{"formula": "ZrTaSi2O7", "sg": "C2", "xc": "LDA", "remark": "doubtful: a missing or small moment may come from starting with too little spin, or none", "density of states within about 0.4 eV of the Fermi level [states/eV per atom]": 0.256}
{"formula": "Ca3Fe2PbO9 (calcium iron lead oxide)", "sg": "P-3m1", "case": "on the lattice of Ba3Fe2PbO9", "xc": "r2SCAN+rVV10", "density of states within about 0.4 eV of the Fermi level [states/eV per atom]": 0.116, "spin polarisation near the Fermi level [%]": 69.73, "largest spin moment on one atom [μB]": 3.360}
{"formula": "NbWRu6Si4 (niobium tungsten ruthenium silicide)", "sg": "I4/mmm", "xc": "rev-vdW-DF2", "density of states within about 0.4 eV of the Fermi level [states/eV per atom]": 0.515}
{"formula": "In4B2As3Sb3", "sg": "P3m1", "xc": "optB86b-vdW", "density of states within about 0.4 eV of the Fermi level [states/eV per atom]": 0.172}
{"formula": "Ba5Ca3Cd2", "sg": "P1", "xc": "r2SCAN+D3(BJ)", "density of states within about 0.4 eV of the Fermi level [states/eV per atom]": 1.127, "energy of mixing from Ca4Cd and Ba4Cd in the I4/m structure [meV/atom]": 29.57}
{"formula": "Y6Zn3AlGa2", "sg": "Immm", "xc": "vdW-DF-cx", "density of states within about 0.4 eV of the Fermi level [states/eV per atom]": 0.643}
{"formula": "A15 Ta3Pt", "xc": "LDA", "density of states within about 0.4 eV of the Fermi level [states/eV per atom]": 0.979}
{"formula": "ScAu4Zn intermetallic", "sg": "P-1", "xc": "optB88-vdW", "density of states within about 0.4 eV of the Fermi level [states/eV per atom]": 0.380}
{"formula": "CrAu2Pd", "sg": "P4/mmm", "xc": "r2SCAN", "density of states within about 0.4 eV of the Fermi level [states/eV per atom]": 0.596, "spin polarisation near the Fermi level [%]": 73.63, "largest spin moment on one atom [μB]": 3.892}
{"formula": "MgCd2Ti3Ru3Ir3", "sg": "Imm2", "xc": "r2SCAN", "density of states within about 0.4 eV of the Fermi level [states/eV per atom]": 0.732, "highest zone-centre vibration of the computed cell [cm⁻¹]": 348.0, "energy of mixing from MgTiRuIr and CdTiRuIr in the F-43m structure [meV/atom]": -4.116}
{"formula": "In3BiTe2 (indium bismuth telluride)", "sg": "C2/m", "xc": "PBEsol", "density of states within about 0.4 eV of the Fermi level [states/eV per atom]": 0.377, "highest zone-centre vibration of the computed cell [cm⁻¹]": 119.1}
{"formula": "K2Ti2F4Br3Cl", "sg": "I4mm", "xc": "r2SCAN", "remark": "doubtful: the run may have ended in a false, metastable or unconverged electronic or spin state", "density of states within about 0.4 eV of the Fermi level [states/eV per atom]": 0.370, "highest zone-centre vibration of the computed cell [cm⁻¹]": 658.7}
{"formula": "Sn3PbGe8 (tin lead germanide)", "sg": "Cm", "xc": "PBEsol", "density of states within about 0.4 eV of the Fermi level [states/eV per atom]": 0.149, "shear modulus (Hill average) [GPa]": 30.16, "Young's modulus (Hill average) [GPa]": 76.16, "highest zone-centre vibration of the computed cell [cm⁻¹]": 269.2, "energy of mixing from SnGe2 and PbGe2 in the Imma structure [meV/atom]": 6.633, "Poisson's ratio (Hill average)": 0.263}
{"formula": "ordered Mg0.25Zn0.75ZrBi", "sg": "I4mm", "xc": "r2SCAN", "density of states within about 0.4 eV of the Fermi level [states/eV per atom]": 0.443, "highest zone-centre vibration of the computed cell [cm⁻¹]": 280.4, "energy of mixing from MgZrBi and ZnZrBi in the P4/nmm structure [meV/atom]": 10.46}
{"formula": "antiperovskite Ti3InC", "sg": "Pm-3m", "xc": "N12", "density of states within about 0.4 eV of the Fermi level [states/eV per atom]": 0.724}
{"formula": "IrRhPt4Al4 intermetallic", "sg": "C2/m", "xc": "TM", "density of states within about 0.4 eV of the Fermi level [states/eV per atom]": 0.235}
{"formula": "Sc6Sn2SiTe3", "sg": "C2/m", "xc": "HSE06", "density of states within about 0.4 eV of the Fermi level [states/eV per atom]": 0.163}
{"formula": "YGa intermetallic", "sg": "Cmcm", "xc": "rSCAN", "density of states within about 0.4 eV of the Fermi level [states/eV per atom]": 0.678}
{"formula": "Sc3InBi2O4 (scandium indium bismuth oxide)", "sg": "Amm2", "xc": "r2SCAN", "density of states within about 0.4 eV of the Fermi level [states/eV per atom]": 0.135, "highest zone-centre vibration of the computed cell [cm⁻¹]": 674.7}
{"formula": "B6C", "sg": "R-3m", "xc": "rev-vdW-DF2", "density of states within about 0.4 eV of the Fermi level [states/eV per atom]": 0.152}
{"formula": "TiMo3S2Se6", "sg": "P3m1", "case": "-3% biaxial strain in the (0001) plane", "xc": "rVV10", "density of states within about 0.4 eV of the Fermi level [states/eV per atom]": 0.224, "energy relative to the unstrained cell [meV/atom]": 23.89, "mean in-plane stress, positive in tension [GPa]": -6.189}
{"formula": "ScIn3Bi2O4 (scandium indium bismuth oxide)", "sg": "Amm2", "xc": "HSE06", "density of states within about 0.4 eV of the Fermi level [states/eV per atom]": 0.202}
{"formula": "Mo2WRu3Ni6 intermetallic", "sg": "C2/m", "case": "-1.2% biaxial strain in the (001) plane", "xc": "rev-vdW-DF2", "density of states within about 0.4 eV of the Fermi level [states/eV per atom]": 0.869}
{"formula": "Sc2CoAl8 intermetallic", "sg": "P4/mmm", "xc": "HISS+SOC", "density of states within about 0.4 eV of the Fermi level [states/eV per atom]": 0.257}
{"formula": "VMn2Ga intermetallic", "sg": "I4/mmm", "xc": "r2SCAN", "remark": "doubtful", "density of states within about 0.4 eV of the Fermi level [states/eV per atom]": 0.470, "spin polarisation near the Fermi level [%]": 3.62, "largest spin moment on one atom [μB]": 3.442, "expt.": "VMn2Ga (Fm-3m): ordered moment = 1.28 μB (for Mn, with roughly 8% anti-site disorder, at 6 K, by neutron diffraction)"}
{"formula": "La2Fe2Al2C (lanthanum iron aluminum carbide)", "sg": "C2/m", "xc": "HISS", "density of states within about 0.4 eV of the Fermi level [states/eV per atom]": 0.285}
{"formula": "ordered ZrS0.5Se1.25Te0.25", "sg": "P3m1", "xc": "HISS+SOC", "density of states within about 0.4 eV of the Fermi level [states/eV per atom]": 0.148}
{"formula": "rock-salt HfN", "sg": "Fm-3m", "xc": "HSE06", "density of states within about 0.4 eV of the Fermi level [states/eV per atom]": 0.259, "highest zone-centre vibration of the computed cell [cm⁻¹]": 518.4}
{"formula": "HfZrTiN3", "sg": "P-3m1", "xc": "LDA", "density of states within about 0.4 eV of the Fermi level [states/eV per atom]": 0.347}
{"formula": "Co4Ni2Pt3 intermetallic", "sg": "C2/m", "xc": "r2SCAN+rVV10", "density of states within about 0.4 eV of the Fermi level [states/eV per atom]": 0.832, "spin polarisation near the Fermi level [%]": -63.63, "largest spin moment on one atom [μB]": 2.078, "energy of mixing from Ni2Pt and Co2Pt in the P-3m1 structure [meV/atom]": -13.40}
{"formula": "Pt2PdSn intermetallic", "sg": "P4/mmm", "xc": "r2SCAN", "density of states within about 0.4 eV of the Fermi level [states/eV per atom]": 0.311}
{"formula": "Hg7STe6", "sg": "R-3m", "xc": "PBEsol", "remark": "doubtful", "density of states within about 0.4 eV of the Fermi level [states/eV per atom]": 0.475}